DFT results

When orthorhombic beryllium silicon nitride is calculated with r2SCAN, the electronic permittivity by r2SCAN is 4.27.

When LaLu(BO3)2 (P21/m) is calculated with r2SCAN, the electronic permittivity by r2SCAN is 3.55.

When La4As2O4S5 (P1) is calculated with r2SCAN, the electronic permittivity by r2SCAN is 7.00.

When Co2NiCaO6 (R-3, no. 148) is calculated with r2SCAN, the electronic permittivity by r2SCAN is 7.33.

We ran r2SCAN on La4BaSi3O13 (P-6, no. 174) and found that its electronic permittivity by r2SCAN is 3.53.

When CuPN2 (R-3m, no. 166) is calculated with r2SCAN, the electronic permittivity by r2SCAN is 9.65.

When Sn2PbBaO6 (R3, no. 146) is calculated with r2SCAN, the electronic permittivity by r2SCAN is 4.86.

When Tl2GaAlTe4 (I-42m) is calculated with r2SCAN, the electronic permittivity by r2SCAN is 10.14.

When Sn2CdMgP4 (I-4, no. 82) is calculated with r2SCAN, the electronic permittivity by r2SCAN is 9.16.

When rock-salt MgS (Fm-3m) is calculated with r2SCAN, the electronic permittivity by r2SCAN is 4.90. When it is measured, the electronic permittivity is 5.11 (rock-salt).

When Li5Mg2AlP4 (I-42m) is calculated with r2SCAN, the electronic permittivity by r2SCAN is 6.35.

When SnIrZrLi (F-43m, no. 216) is calculated with r2SCAN, the electronic permittivity by r2SCAN is 15.58.

When (NH4)3CsGe4Br12 (R3) is calculated with r2SCAN, the electronic permittivity by r2SCAN is 4.48.

We ran r2SCAN on kyanite (Al2SiO5) and found that its electronic permittivity by r2SCAN is 2.92.

We ran r2SCAN on PbBrCl (Pnma) and found that its electronic permittivity by r2SCAN is 5.22.

We ran r2SCAN on aragonite (calcium carbonate) and found that its electronic permittivity by r2SCAN is 2.76. In experiments on CaCO3 (R-3c), the electronic permittivity is 2.63 (in the basal plane, infrared reflectance).